| Compound | Symmetry | System | experiment | Theory | Calculated minimum direct band gap [eV] |
|---|---|---|---|---|---|
| Cs2PbSnCl6 | P4/mmm | shear strain of +1.5% between the [110] and [001] directions | - | vdW-DF-cx | 1.399 |
| ordered Mg0.25Zn0.75O | P3m1 | -1% isotropic strain within the (0001) plane | Mg0.25Zn0.75O (alloy, wurtzite, P63mc): band gap = 3.8 eV (film, 300 K, optical absorption) | DFT-PBEsol | 1.134 |
| In3AlP2Sb2 | Amm2 | - | - | DFT-r2SCAN | 0.392 |
| HfSi2N4 | Cc | - | - | DFT (LDA) | 2.003 |
| WMoS2Se2 | P3m1 | under uniaxial strain of +2% in the [11-20] direction | WMoS2Se2 (alloy, P63/mmc): optical gap = 1.74 eV (nanostructure, UV-Vis absorbance) | PBE+D3(BJ) | 1.365 |
| ordered Ge0.75Si0.25O2 | C2/m | under uniaxial strain of -1.6% in the [001] direction | - | HSE06@PBE | 4.355 |
| tin dioxide (SnO2) | Fd-3m | - | SnO2 (tetragonal, P42/mnm): band gap = 3.6 eV | HSEsol | 3.438 |
| ZrTi3O8 | Immm | +1% biaxial strain in the (001) plane | - | DFT-PBEsol | 2.079 |